{"compound": "BaLa2Pt", "space_group": "R3m", "system": "on the lattice of BaLa2Co", "method": "HSE", "average DOS within approximately ±0.2 eV of the Fermi level [states/eV per atom]": 1.044, "avg. Fermi velocity v_F [10⁵ m/s]": 2.120}
{"compound": "hcp Al", "space_group": "P63/mmc", "method": "HISS", "atomic volume [Å3/atom]": 16.2, "measured": "Al (Fm-3m): volume 16.41 Å³/atom (diffraction)"}